Calculated properties

[DFT-r2SCAN] NdFeNi3B (neodymium iron nickel boride) (P6/mmm, #191): formation energy = -0.29 eV per atom
[DFT-HSE06] BaMg2Sb2 (barium magnesium antimonide) (P-3m1, #164): calculated least direct gap = 2.14 eV
[DFT-r2SCAN] NdRuSi (neodymium ruthenium silicide) (P4/nmm, #129): density = 7.34 g/cm³, energy above competing phases = -32 meV/atom, states at Fermi level = 0.69 per eV per atom
[DFT-PBE] La2EuRh2Te2 (lanthanum europium rhodium telluride) (R-3m, #166): formation energy = -1.22 eV per atom
[DFT-r2SCAN] LiFePO4 (Cmcm): volume = 10.1 Å³ per atom [experiment: LiFePO4 (Pnma): volume 10.41 Å³/atom (293 K, diffraction)]
[DFT-r2SCAN] VZn (P4/nmm): density = 6.99 g/cm³, cohesive energy = 3.03 eV/atom, states at Fermi level = 0.76 per eV per atom
[DFT-HSE06] CsAuSe2 (P4/mbm): net magnetic moment = 0.00 μB per atom
[r2SCAN+rVV10] MnPSe3 (manganese phosphorus triselenide) (R-3, #148): net magnetic moment = 0.00 μB per atom
[DFT-PBE] LaCo4B (lanthanum cobalt boride) (P6/mmm, #191): density = 8.20 g/cm³, energy above competing phases = 26 meV/atom, cohesive energy = 5.30 eV/atom, states at Fermi level = 1.09 per eV per atom
[DFT-r2SCAN] Ca-Pb compound Ca5Pb3 (P63/mcm, #193): density = 5.14 g/cm³, energy above competing phases = 26 meV/atom, cohesive energy = 3.04 eV/atom, states at Fermi level = 0.73 per eV per atom
[r2SCAN+rVV10] KAuTe2 (potassium gold telluride) (P4/mbm, #127), no spin: volume = 32.7 Å³ per atom
[r2SCAN+rVV10] BaSrPb (Pnma): shear modulus = 16 GPa, Young's modulus = 39 GPa
[DFT-r2SCAN] BaCuSi2O6 (Han purple) (Fmmm, #69): density = 3.80 g/cm³, energy above competing phases = 134 meV/atom, cohesive energy = 5.79 eV/atom
[r2SCAN+rVV10] Zn2P2S6 (zinc phosphorus trisulfide) (P-1, #2): volume = 21.0 Å³ per atom
[DFT-r2SCAN] LiVH2 (lithium vanadium hydride) (P4/mmm, #123): formation energy = -0.09 eV per atom
[DFT-PBEsol] orthorhombic LuFeO3, compare: mixture: volume in PBEsol = 10.66 Å³ per atom, formation energy in PBEsol = -2.443 eV per atom, largest moment on an atom in PBEsol = 3.42 μB [experiment: volume 10.94 Å³/atom (diffraction)]
[r2SCANh] monoclinic barium bismuthate (C2/m, #12): calculated least direct gap = 1.94 eV, density = 7.98 g/cm³, energy above competing phases = -30 meV/atom [experiment: BaBiO3 (orthorhombic): density 7.88 g/cm³]
[DFT-r2SCAN] Pt-In compound PtIn (P63/mmc, #194): net magnetic moment = 0.00 μB per atom
[r2SCAN+U] CrF4 (chromium tetrafluoride) (Cc, #9): net magnetic moment = 0.00 μB per atom
[DFT-PBE] BeAl2SeS3 (R-3m, #166): formation energy = -0.97 eV per atom
[r2SCAN+rVV10] CsRbBr2 (cesium rubidium bromide) (R-3m, #166): volume = 43.5 Å³ per atom
[HSEsol] beta-tin telluride: formation energy = -0.28 eV per atom [experiment: formation enthalpy -61.1 kJ/mol, or -0.317 eV/atom (cubic)]
[DFT-r2SCAN] TaVNi2B6 (tantalum vanadium nickel boride) (Amm2, #38): net magnetic moment = 0.00 μB per atom
[DFT-r2SCAN] Ba-Mg-Al compound Ba2Mg15Al2 (R-3m, #166): net magnetic moment = 0.00 μB per atom